First-principles data

Formula	Space group	Case	Functional	Average volume per atom [Å^3/atom]	measured
hexagonal HfNi6Ge3Si3	P-6m2	-	PET-MAD-S 1.6 (machine-learned potential)	12.6	-
cubic BaB6	Pm-3m	+1.5% (111) biaxial strain	revPBE+D3(BJ)	11.1	unstrained BaB6 (Pm-3m): volume = 11.11 Å³/atom (diffraction)
monoclinic RuCoNi	C2/m	-1.5% uniaxial strain parallel to [010]	MACE-MPA-0 (machine-learned potential)	12.0	-
beta-Si3N4	-	+4.5% uniaxial strain parallel to [11-20]	MACE-MPA-0+D3(BJ) (machine-learned potential)	10.6	unstrained Si3N4 (P63/m): volume = 10.39 Å³/atom (200 K, diffraction)